- Li2SeO4 (space group No. 91): MACE-MPA-0+D3(BJ) (machine-learned potential) cell volume per atom 9.9 Å^3/atom [experimental value: Li2SeO4 (R-3): volume = 12.41 Å³/atom (diffraction)]
- B4As3P (space group P-43m): WC cell volume per atom 13.1 Å^3/atom